Calculated properties

Q: What does r2SCAN+rVV10 give for KBaBiO4 [I4mm, No. 107]?
A: The density is 6.30 g/cm³, the energy above competing phases is -22 meV/atom and the cohesive energy is 4.34 eV/atom.

Task: estimate the DFT-r2SCAN result for the (210) surface of RbAu3Ga2 [Pnma].
Answer: work function 3.2 eV

Q: What does DFT-r2SCAN give for a Mg2Rh3Sn(131) slab [Cmmm, No. 65]?
A: The work function is 4.4 eV.

Task: estimate the DFT-r2SCAN result for Cu7Al [Fm-3m, No. 225].
Answer: formation energy -0.1 eV per atom

Q: What does the study of a defect in HSE06 (with r2SCAN+rVV10's lattice and size correction) give for Sc on Na's site in NaCa2Cl5 [Cmcm]?
A: The defect's donor level by HSE06, below the conduction-band bottom is 0.97 eV, the defect's acceptor level by HSE06, above the valence-band top is 5.70 eV and the defect's deepest level by HSE06, from the nearer band edge is 3.24 eV.

Task: estimate the DFT-r2SCAN result for an Y3Au4Al7(010) slab [Immm, No. 71].
Answer: work function 4.0 eV

Task: estimate the DFT-r2SCAN result for a CaNiIn2(041) slab [Cmcm, No. 63] (without spin polarization).
Answer: surface energy 0.9 J/m²

Task: estimate the r2SCAN+rVV10 result for Na2Ti3O7 [P21/m].
Answer: volume 12 Å³ per atom
As measured, it has a volume of 12.16 Å³/atom (diffraction).

Q: What does DFT-HSE06 give for TlAgV2O6 [C2/c, No. 15]?
A: The formation energy is -1.9 eV per atom.

Task: estimate the r2SCAN+U result for Li5Fe3Ti2O10 [P-1, No. 2].
Answer: largest atomic moment 3.95 μB and lead of parallel spins over the best other order -11 meV per magnetic atom

Q: What does DFT-r2SCAN give for Ni3Ru2 [Cmcm, No. 63]?
A: The density is 10.63 g/cm³, the energy above competing phases is 126 meV/atom, the cohesive energy is 5.18 eV/atom and the states at Fermi level is 1.31 per eV per atom.

Task: estimate the the study of a defect in DD-RSH-CAM (with r2SCAN+rVV10's lattice and size correction) result for Hg_Cd in Hg2CdS3 [Cc, No. 9].
Answer: defect's donor level by DD-RSH-CAM, below the conduction-band bottom 1.01 eV and defect's deepest level by DD-RSH-CAM, from the nearer band edge 0.18 eV

Q: What does r2SCAN+rVV10 give for Cs2GeO2 [P-1, No. 2] (remark: another defect is cheaper)?
A: The energy of the cheapest swap of two unlike atoms is 1.63 eV.

Q: What does r2SCAN+rVV10 give for Ba6Sn2O [P21/c]?
A: The volume is 39 Å³ per atom.

Q: What does DFT-HSE06 give for cubic perovskite potassium zinc fluoride?
A: The computed band gap is 6.3 eV.

Q: What does r2SCAN+rVV10 give for Sc4Te3Se [Cmmm, No. 65]?
A: The elongation of the equilibrium shape is 1.01, the flatness of the equilibrium shape is 1.09, the share of the equilibrium shape on its main form of face is 61 %, the mean surface energy of the equilibrium shape is 0.594 J/m², the formation energy of a 5 nm particle is -1.298 eV per atom and the sphericity of the equilibrium shape is 0.81.

Task: estimate the BEEF-vdW result for Gd3Al5O12 [Ia-3d].
Answer: computed band gap 3.4 eV
Experiment gives it an optical gap of 5.87 eV (garnet, UV/vis absorption).

Q: What does DFT-r2SCAN give for Tm3UPt12 [P4/mmm, No. 123]?
A: The volume is 17 Å³ per atom.

Task: estimate the r2SCAN+rVV10 result for YCuTeS [P21/c].
Answer: shear modulus 33 GPa and Young's modulus 86 GPa

Task: estimate the DFT-r2SCAN result for Y12Co5Ga [Immm, No. 71].
Answer: largest atomic moment 1.53 μB, magnetisation 0.00 T, size of the spin polarisation at Fermi level 0.00 % and lead of parallel spins over the best other order -18 meV per magnetic atom

Q: What does DFT-r2SCAN give for Zr6Rh7Ga16 [Fm-3m, No. 225] (remark: −0.89 eV on another face)?
A: The adsorption energy of H by r2SCAN is -1.60 eV.

Task: estimate the r2SCAN+rVV10 result for Hf10In3Sb3 [Fmm2, No. 42].
Answer: shear modulus 62 GPa and Young's modulus 159 GPa

Q: What does the study of a defect (r2SCAN, against HSE06's band edges) give for Ag_i in delta′-strontium metasilicate?
A: The defect's formation energy in mid-gap, under the growth that favours it is 3.28 eV and the interstitial's formation energy in mid-gap, from its element is 3.28 eV.

Q: What does DFT-r2SCAN give for the (100) surface of PtGe3 [Cmce]?
A: The surface energy is 0.4 J/m².